First-principles data

[DFT-PBEsol] Si2CGe [No. 25], P on the Si site (next to 4 Ge), 12.5% P doping: cell length a = 3.384 angstrom, length of lattice vector b = 7.098 angstrom, cell parameter along the c axis = 9.891 angstrom, ⟨d⟩ from the doped site to its 4 NNs = 2.315 angstrom, relative change in volume per atom = -0.834 %
[DFT-r2SCAN] ordered Al0.625In0.375P0.5As0.25Sb0.25 [No. 8] (remark: doubtful: it includes the strain energy of another functional's geometry): enthalpy of mixing ΔH_mix from the Pm end members In4P2AsSb and Al4P2AsSb = 13.52 meV/atom
[HSE06@PBE] ordered Cd0.5Zn0.5WO4 [No. 3]: calculated largest gap near E_F = 4.637 eV, calculated occupied-unoccupied gap = 4.637 eV
[DFT-r2SCAN] ordered Cd0.5Hg0.5S0.5Se0.5(11-20) surface [No. 160], 8.5 Å thin film: CBM depth below vacuum = 4.54 eV
[MACE-MPA-0 (machine-learned potential)] Cu3Sn(0001) surface [No. 194], 10.8 Å thin film: surface energy = 0.85 J/m2
[DFT (LDA)] α-SnO [No. 129], 2D form, 4 ML: CBM depth below vacuum = 4.41 eV [experiment: SnO (P4/nmm): electron affinity = 3.8 eV (printed film about 4 nm thick, UPS)]
[MEAM (force field)] bcc Fe: G_VRH = 86.21 GPa, polycrystalline Young's modulus (Hill) = 221.9 GPa, single-crystal elastic constant C11 = 242.3 GPa, single-crystal elastic constant C12 = 139.0 GPa, single-crystal elastic constant C44 = 121.5 GPa, Poisson's ratio (Voigt–Reuss–Hill average) = 0.287 [experiment: shear modulus = 82 GPa (polycrystal, electrolytic), Young's modulus = 210 GPa (99% Fe), C11 = 237 GPa (bcc, 250 K), C12 = 141 GPa (α, single crystal), C44 = 116 GPa (α (ferrite), single crystal), Poisson's ratio = 0.293 (293 K)]
[DFT-PBE] Ta2PdSe6, 2D form: density of states within about 0.4 eV of the Fermi energy = 0.183 states/eV per atom
[r2SCAN+rVV10] MnOF [No. 62], 2D form, layer count 1: electron work function = 7.15 eV
[optB86b-vdW] MgAu2SiS4 [Pmn21], sheet, 1 layer (remark: doubtful: it includes the strain energy of another functional's geometry): cleaving energy = 0.41 J/m2
[DFT-PBE] Ge4SnC3 [No. 156], neutral Sn-site vacancy, 32-atom supercell: mean outward displacement of first-shell atoms from the defect site = 0.010 angstrom, largest host-atom relaxation distance = 0.368 angstrom
[DFT-PBE] ordered Hf1.5Ti1.5N2O3 [No. 8], neutral Ti on the Hf site (site 2 of 3), 48-atom supercell, referenced to the pure elements (remark: doubtful: it includes the strain energy of another functional's geometry): ΔE_f = 0.95 eV
[r2SCAN+D3(BJ)] In2Ga4Se3S3 [No. 8], Si on the Ga site (next to 1 In, 2 S and 1 Se), 8.33% Si doping: cell length a = 19.51 angstrom, length of lattice vector b = 3.767 angstrom, cell parameter along the c axis = 8.284 angstrom, ⟨d⟩ from the doped site to its 4 NNs = 2.332 angstrom, relative change in volume per atom = -0.211 %
[DFT-PBEsol] TiPdSi2(010) surface [No. 26], 4.8 Å thin film: CBM depth below vacuum = 4.57 eV
[rev-vdW-DF2] C11b WSi2(001) surface, 11.7 Å thin film (remark: doubtful: it includes the strain energy of another functional's geometry): surface energy = 2.73 J/m2
[DFT-r2SCAN] delafossite CuRhO2 [R-3m]: average volume per atom = 11.8 Å3/atom [experiment: volume = 11.71 Å³/atom (diffraction)]
[DFT-r2SCAN] Ga2Al4P2Sb3As [No. 1] (remark: doubtful): CBM effective mass = 0.37 mₑ
[MACE-MPA-0+D3(BJ) (machine-learned potential)] BiSb3Te6 [No. 8], neutral Sb-site vacancy (site 1 of 3), 30-atom supercell, referenced to the pure elements: ΔE_f = 1.13 eV
[DFT-PBEsol] SnSb2Te4, Cu substituting for Sn in a sheet, 1 in 4: electron work function = 4.87 eV
[DFT-r2SCAN] WVO4 [No. 65] (remark: not the ground state): magnetization M = 0.35 μB per atom
[HSE06@PBE] chalcopyrite CdSnP2 [I-42d], (110) surface, 4.2 Å film: calculated bandgap energy = 2.03 eV [experiment: bulk CdSnP2 (I-42d): band gap = 1.14 eV]
[DFT-PBE] rutile VO2 [P42/mnm], (100) surface, 11.5 Å film: density of states within about 0.2 eV of the Fermi energy = 0.458 states/eV per atom, degree of spin polarisation around E_F = 96.42 %, largest local spin magnetic moment μ_spin = 1.301 μ_B
[LDA (VWN)] BaSrBi5Sb [No. 123] (remark: doubtful): density of states within about 0.4 eV of the Fermi energy = 0.565 states/eV per atom
[DFT-r2SCAN] ordered K0.5Rb0.5AlGeO4 [No. 143], H on the O site (site 3 of 4), 12.5% H doping: total magnetization of the cell = 1 μ_B, largest local spin magnetic moment μ_spin = 0.303 μ_B